Within DFT-PBEsol, K2InBiI6 (R3, No. 146) (remark: without LO-TO splitting) is found to have a top zone-centre optical mode of 107 cm⁻¹.

Within DFT-PBEsol, AgAu3Al4O8 (R-3m, No. 166) (remark: without LO-TO splitting) is found to have a top zone-centre optical mode of 698 cm⁻¹.

Mg3Cd3Se4Te2 (P3m1, No. 156) was studied in PET-OMAD-S+D3(BJ) (machine-learned potential) (remark: without LO-TO splitting), where its top zone-centre optical mode equals 320 cm⁻¹.

Within SevenNet-l3i5 (machine-learned potential), TiNiAl3 (P3m1) (remark: without LO-TO splitting) is found to have a top zone-centre optical mode of 397 cm⁻¹.

Within EAM (force field), FeCo3Pd3 (Imm2) (remark: without LO-TO splitting) is found to have a top zone-centre optical mode of 258 cm⁻¹.

CaMg6La (P-6m2) was studied in MACE-MPA-0 (machine-learned potential) (remark: without LO-TO splitting), where its top zone-centre optical mode equals 213 cm⁻¹.

Within MACE-MPA-0 (machine-learned potential), InAl4N2P3 (I-4m2) (remark: without LO-TO splitting) is found to have a top zone-centre optical mode of 499 cm⁻¹.

Within MACE-MPA-0 (machine-learned potential), CaY2GaO (P4/mmm) (remark: without LO-TO splitting) is found to have a top zone-centre optical mode of 346 cm⁻¹.

Within SevenNet-0 (machine-learned potential), Y3Al5O12 (Ia-3d, No. 230) (on the lattice of Y3Fe5O12) (remark: without LO-TO splitting) is found to have a top zone-centre optical mode of 739 cm⁻¹. In the lab, unstrained Y3Al5O12 (garnet, Ia-3d) shows a highest zone-centre phonon of 857 cm⁻¹ (powder, 300 K, Raman spectroscopy).

Au2TlInS4 (P2221, No. 17) was studied in PET-MAD-S 1.6 (machine-learned potential) (remark: without LO-TO splitting), where its top zone-centre optical mode equals 341 cm⁻¹.

Within DFT-PBEsol, Ta3VIr2 (Fmm2, No. 42) (remark: without LO-TO splitting) is found to have a top zone-centre optical mode of 265 cm⁻¹.

Within PET-OMAD-S (machine-learned potential), Cd4Sb2Te (I4/mmm, No. 139) (remark: without LO-TO splitting) is found to have a top zone-centre optical mode of 197 cm⁻¹.